DFT results

Zr$_{2}$WS$_{6}$ (space group C2/m, No. 12) | rVV10 | density of states within about 0.2 eV of the Fermi energy 0.584 states/eV per atom
K$_{2}$TeS$_{2}$ (space group Cmc2$_{1}$, No. 36), in the Rb$_{2}$TeS$_{2}$ lattice | hybrid DFT (HSE06) | min. optical phonon freq. at Γ (imag. as negative) 27.18 cm⁻¹
AcAg$_{2}$BS$_{4}$ (space group I222, No. 23), ε_[100] = -3.6%, uniaxial | hybrid DFT (HSE06) | min. optical phonon freq. at Γ (imag. as negative) 30.34 cm⁻¹
TiRhCu$_{4}$ (space group F-43m, No. 216) | hybrid DFT (HSE06) | ΔH$_{f}$ -0.15 eV atom⁻¹
MgAgInTe$_{3}$ (space group Cm, No. 8) | PET-OMat-S (machine-learned potential) | ΔH$_{f}$ -0.48 eV atom⁻¹
Mg$_{2}$Ru$_{3}$In (space group Cmmm, No. 65) | hybrid DFT (HSE06) | min. optical phonon freq. at Γ (imag. as negative) -159.0 cm⁻¹
ZrHfS3Se (space group P3m1) | hybrid DFT (HSE06) | theoretical minimum direct band gap 1.862 eV | m$_{h}$* (harmonic average over directions) 0.321 mₑ
HfZrSnTe6 (space group P3m1) | DFT (r2SCAN) | theoretical band-gap energy 0.00 eV
TaCu3 (space group Pm-3m), on the lattice of TaCo3 | rev-vdW-DF2 (remark: without LO-TO splitting) | highest Γ-point phonon frequency 253 cm⁻¹
CaPdAlSi2 (space group I-4m2), +1.2% biaxial strain in the (100) plane | SevenNet-l3i5 (machine-learned potential) | min. optical phonon freq. at Γ (imag. as negative) -34.77 cm⁻¹
LaPdPt4 (space group Cmmm), on the lattice of LaPdNi4 | DFT (r2SCAN) | density of states within about 0.2 eV of the Fermi energy 0.563 states/eV per atom
BaMg$_{2}$P$_{2}$ (space group P-3m1, No. 164) | DFT (r2SCAN) | ΔH$_{f}$ -1.13 eV atom⁻¹
As$_{2}$S$_{2}$Se (space group R3m, No. 160), in the Sb$_{2}$S$_{2}$Se lattice | r2SCAN+D3(BJ) | theoretical band-gap energy 0.35 eV [expt.: unstrained As2S2Se (amorphous): optical gap = 2.1 eV]
Ta$_{5}$Pd$_{2}$ (space group I4/mmm, No. 139), (001) in-plane biaxial strain of +2.4% | DFT (PBEsol) | min. optical phonon freq. at Γ (imag. as negative) 65.80 cm⁻¹
Li$_{2}$ZnGeTe$_{4}$ (space group I-4, No. 82) | SCAN+rVV10 | ΔH$_{f}$ -0.55 eV atom⁻¹
SiC (silicon carbide) (space group P4$_{2}$/mnm, No. 136) | evGW0@r2SCAN | theoretical minimum direct band gap 4.023 eV [expt.: SiC (cubic, F-43m): smallest direct gap = 6.0 eV (300 K)]
TiCuAl2 (space group R3m) | hybrid DFT (HSE06) (remark: doubtful) | Fermi-surface average of v$_{F}$ 4.592 10⁵ m/s
RbTaO3 (space group R-3) | hybrid DFT (HSE06) | cell volume per atom 16.5 Å^3/atom [expt.: RbTaO3 (C2/m): volume = 16.53 Å³/atom (diffraction)]
HfSi3C4 (space group R3m) | r2SCAN+rVV10 (remark: doubtful: it includes the strain energy of another functional's geometry) | ΔH$_{f}$ -0.22 eV atom⁻¹
Hf6TeSe3 (space group Amm2), +1.5% biaxial strain in the (001) plane, other dimensions held | rVV10 | density of states within about 0.2 eV of the Fermi energy 0.400 states/eV per atom | energy relative to the unstrained structure 7.839 meV atom⁻¹ | mean biaxial stress (tension positive) 3.409 GPa
Na$_{2}$TeO$_{4}$ (disodium tellurate) (space group I4/mmm, No. 139) | r2SCAN+rVV10 (remark: doubtful: it includes the strain energy of another functional's geometry) | ΔH$_{f}$ -1.58 eV atom⁻¹ [expt.: Na2TeO4 (phase not stated): formation enthalpy = -313 kcal/mol (298 K)]
Hf$_{2}$SnPtSe$_{8}$ (space group P3m1, No. 156), in the Hf$_{2}$SnPtS$_{8}$ lattice | DFT-LDA | density of states within about 0.4 eV of the Fermi energy 0.160 states/eV per atom
Cs$_{2}$TlPO$_{4}$ (space group Imm2, No. 44) | hybrid DFT (HSE06) | theoretical band-gap energy 4.96 eV
AlAsSiSe (space group P3m1, No. 156), ε_[11-20] = +1%, uniaxial | PET-MAD-S 1.6+D3(BJ) (machine-learned potential) (remark: without LO-TO splitting) | highest Γ-point phonon frequency 491 cm⁻¹